Crystal & Space group & Case & Method & Result & experiment \\
\hline
BaAg2TiS4 & I222, #23 & - & r²SCAN+rVV10 & average volume per atom 23.6 A^3/atom & - \\
BiScO4 & P2/c & - & HSE06 & calculated minimum direct band gap 2.82 eV; calculated band gap including spin-orbit coupling 2.83 eV; mass per unit volume 7.04 g/cm3; signed distance to the hull of all other phases (positive above) 54 meV atom⁻¹ & - \\
TiAu2 & I4/mmm, #139 & - & r2SCAN & formation enthalpy -0.48 eV per atom & - \\
Zr4W3Re5 & R-3m, #166 & (11-20) face & PBEsol & surface energy 3.14 J m⁻² & - \\
CaYSi2Te6 & P312, #149 & - & r²SCAN+rVV10 & shear modulus 8 GPa; Young's modulus (Y) 22 GPa & - \\
Zr33PdAu11C30 & P-3, #147 & - & r2SCAN & average volume per atom 14.2 A^3/atom & - \\
AgPaO3 & R-3c, #167 & - & r²SCAN+rVV10 & formation enthalpy -2.75 eV per atom & - \\
TiRh3Ga2 & Cmmm, #65 & (100) face & RPBE & energy of adsorption of CO (GGA-RPBE) -1.28 eV & - \\
Ag4(SO4)Te & P213, #198 & - & HSE06 & average volume per atom 17.5 A^3/atom & - \\
In4AlN5 & I-4 & neutral N vacancy, N-rich & r2SCAN & E_f 0.70 eV & - \\
BeAlVO4 & P4122, #91 & - & HSE06 & calculated minimum direct band gap 1.81 eV & - \\
La4CuGaAs2F2 & P63/mmc & - & r2SCAN & shear modulus 36 GPa; Young's modulus (Y) 92 GPa & - \\
Sr2HfTe4 & Pbam & - & r²SCAN+rVV10 & calculated minimum direct band gap 0.66 eV & - \\
BaSrBiTaO6 & Pc, #7 & - & r2SCAN & mass per unit volume 7.71 g/cm3; signed distance to the hull of all other phases (positive above) 33 meV atom⁻¹; cohesive energy per atom 5.87 eV per atom & - \\
AcNbO4 & I41/a, #88 & - & r2SCAN & area-weighted mean surface energy from the Wulff construction 0.93 J m⁻²; surface area fraction of the dominant form on the equilibrium crystal shape 34 %; flatness of the equilibrium crystal habit 1.3; elongation of the Wulff shape 1; sphericity of the Wulff shape 0.93; formation energy at a particle size of 5 nm -3.319 eV per atom & - \\
InGeAsO6 & P-31c & - & DD-r²SCANH with spin-orbit coupling & excess of the smallest direct bandgap over the fundamental bandgap at the DD-r2SCANH level 0.14 eV & - \\
Sr6Mn2TiGe3O18 & Pmmm, #47 & - & r2SCAN & average volume per atom 11.1 A^3/atom & - \\
La5InN4 & P63/mmc, #194 & - & r²SCAN, harmonic & softest optical mode frequency at the Γ point (r2SCAN, negative for an unstable mode) 18 cm^-1; maximum Γ-point phonon frequency ω_max (r²SCAN, no non-analytic term correction) 436 cm^-1; minimum r2SCAN phonon frequency at cell-doubling zone-boundary points (negative if imaginary) -42 cm^-1; frequency of the leading phonon instability in r²SCAN (negative, 0 if no mode is unstable) -42 cm^-1; highest lattice vibrational frequency from the r2SCAN meta-GGA 436 cm^-1 & - \\
BeThO3 & Pm-3m, #221 & (110) face & r2SCAN & surface energy 0.75 J m⁻² & - \\
strontium selenite & P21/m, #11 & - & r²SCAN+rVV10 & average volume per atom 15.0 A^3/atom & volume 15.29 Å³/atom (295 K, diffraction) \\
Ca4ThB10C10 & P4/m & - & r2SCAN & magnetization M 0.00 Bohr magnetons per atom & - \\
Nb24O25 & P4/mmm & - & r2SCAN & max. atomic moment 0.80 μ_B; magnetic polarization J 0.00 T; Fermi-level spin polarization magnitude 0.00 %; energy of the lowest non-ferromagnetic order relative to the ferromagnetic state -22 meV per magnetic atom & - \\
BaAl4S7 & Pmn21, #31 & - & r2SCAN & mass per unit volume 2.82 g/cm3; signed distance to the hull of all other phases (positive above) -1 meV atom⁻¹; cohesive energy per atom 4.62 eV per atom & - \\
Ga3Al2O6(AsO4) & R-3, #148 & - & r²SCAN+rVV10 & magnetization M 0.00 Bohr magnetons per atom & - \\
Y2Te2O7 & P2/c, #13 & - & r2SCAN & K0 67 GPa & - \\
Sr3In2O6 & R-3c, #167 & - & r2SCAN & mass per unit volume 6.00 g/cm3; signed distance to the hull of all other phases (positive above) 32 meV atom⁻¹; cohesive energy per atom 4.95 eV per atom & - \\
B9C2N9 & R3m & - & r2SCAN & mass per unit volume 3.50 g/cm3; signed distance to the hull of all other phases (positive above) 121 meV atom⁻¹; cohesive energy per atom 6.80 eV per atom & - \\
Y2TeO6 & P212121, #19 & - & HSE06 & calculated minimum direct band gap 5.30 eV; calculated band gap including spin-orbit coupling 5.26 eV & - \\
Nb5Ge4 & P63/mcm, #193 & - & r2SCAN & magnetization M 0.00 Bohr magnetons per atom & - \\
Ni6IrCu & Cmmm, #65 & - & r2SCAN & mass per unit volume 11.28 g/cm3; signed distance to the hull of all other phases (positive above) 23 meV atom⁻¹; cohesive energy per atom 4.85 eV per atom; DOS at EF 1.04 per eV per atom & - \\
InCr6Te8 & P-3m1 & - & r2SCAN & formation enthalpy -0.39 eV per atom & - \\
CsAg2VSeS3 & P1 & - & r²SCAN+rVV10 & magnetization M 0.00 Bohr magnetons per atom & - \\